DFT results

InB3N2As2 (R3m), at 8 GPa by LDA => calculated electronic band gap 0.00 eV
CsSnClI2 (Pmmm), -1.5% uniaxial strain along [010], other dimensions held by HSE06 => calculated electronic band gap 2.30 eV
KNO2 (Imm2) by r²SCAN (remark: without LO-TO splitting) => highest phonon wavenumber at q = 0 (without LO–TO splitting) 1358 1/cm
Zr$_3$TiO$_8$ (Pmmm) by PBEsol (remark: doubtful) => directionally averaged hole effective mass (harmonic mean) 0.663 m_0
Ag$_3$Sb (Pmmn) by PET-OMAD-S (machine-learned potential) => mean atomic volume 18.6 Å3/atom; vs lab value: volume = 19.03 Å³/atom (diffraction)
carbon dioxide (Fm$\bar{3}$m) by PW91 => density of states within about 0.2 eV of the Fermi energy 0.734 states/eV per atom, Fermi-surface average of v$_F$ 3.755 10⁵ m/s, relative total energy (P41212 phase taken as zero) 2971 meV per atom
monoclinic hafnium(IV) oxide (P2$_1$/c) by MACE-MPA-0 (machine-learned potential) => shear modulus (VRH average) 92.19 GPa, Hill-averaged Young's modulus 240.7 GPa, relative total energy (P42/nmc phase taken as zero) -46.70 meV per atom, isotropic Poisson ratio (VRH) 0.305, polycrystalline P-wave velocity 5.759 km/s, transverse wave speed c$_T$ in a polycrystalline solid 3.050 km/s; vs lab value: shear modulus = 109.2 GPa (powder, sonic resonance at room temperature), Young's modulus = 240 GPa (monoclinic, 298 K); HfO2 (phase not stated): Poisson's ratio = 0.25 (bulk value)
NbTaN$_2$ (P$\bar{3}$m1) by PBEsol (remark: doubtful) => ρλ product along [001] 17.03 10⁻¹⁶ Ω m²